Calculated properties

crystal	space group	method	remark	energy of formation [eV per atom]	observed
VNi5	F-43m	rMS-RPBEl	-	-0.03	-
Ti5VAl2C4	P3m1	r2SCAN+SOC	-	-0.89	-
W2RuAg	Cmmm	DFT (PBEsol)	-	0.40	-
Al6PtNiRh4	#139	optB86b-vdW	doubtful: it includes the strain energy of another functional's geometry	-0.96	-
AlSiS3	#12	rVV10	-	-0.81	-
BaInGe	P3m1	HSE06 hybrid DFT	doubtful: it includes the strain energy of another functional's geometry	-0.53	-
ordered Cs0.5Rb0.5CuBr0.5Cl1.5	#8	PET-MAD-S 1.6 (machine-learned potential)	-	-1.37	-
Ag2BaSiS3Se	#1	DFT-LDA	doubtful: it includes the strain energy of another functional's geometry	-0.92	-
Rh2TaZr	#123	optB88-vdW	-	-0.59	-
SnBaTeO6	#188	vdW-DF2	-	-1.93	-
MnAsS4	#12	DFT-LDA	-	-0.50	-
InCdRbCl6	#149	r2SCAN+D3(BJ)-ATM	-	-1.65	-
BiSb3S2Te4	#160	r2SCAN+D3(BJ)-ATM	-	-0.20	-
AsTaO4	#36	r2SCAN meta-GGA	-	-2.22	-
InBNP	Pmc21	HSE06 hybrid DFT	doubtful: it includes the strain energy of another functional's geometry	-0.10	-
NbHf2As	#123	r2SCAN meta-GGA	-	-0.53	-
ZnAuZr2	#65	r2SCAN+rVV10	-	-0.40	-
PtRuMoW	#47	r2SCAN meta-GGA	-	-0.18	-
ordered In0.25Ga0.5Al0.25Sb	#38	PET-OMat-S (machine-learned potential)	-	-0.12	-
PtSi4C4Sn	#156	PET-OMat-S (machine-learned potential)	-	-0.01	-
Zn2MgCl6	#12	HSE06+D3(BJ)	-	-1.59	-
ZnCu2SiSeSTe2	#8	DFT-LDA	-	-0.30	-
ordered AlP0.4As0.4Sb0.2	#119	DFT-LDA	-	-0.43	-
MgIn2Te4	I-42m	DFT (PBEsol)	-	-0.43	-
Hf2TaNb3C4	C2	DFT (PBEsol)	-	-0.73	-
Ga3AlP2Sb2	P3m1	DFT (PBEsol)	-	-0.22	-
ordered Hf1.5Zr0.5CN	#25	MACE-MPA-0 (machine-learned potential)	-	-1.46	-
Re3S4SeTe	#8	SCAN	doubtful: it includes the strain energy of another functional's geometry	-0.23	-
MoZr4	#12	HSE06 hybrid DFT	doubtful: it includes the strain energy of another functional's geometry	0.09	-
orthorhombic platinum monogermanide	-	TM	-	-0.50	formation enthalpy = -90.79 kJ/mol (direct synthesis calorimetry)
NiCo3Rh2Ti2	#69	r2SCAN+rVV10	-	-0.34	-
CoRuSc2	#123	SevenNet-0 (machine-learned potential)	-	-0.49	-